DFT results

rhombohedral MoS2, free-standing 2D crystal, 2 layers thick by PBEsol (remark: doubtful) -> ionization potential (IP) 5.38 eV [experimental value: MoS2 (2H monolayer, P63/mmc): ionisation energy = 6.02 eV (monolayer, UPS)]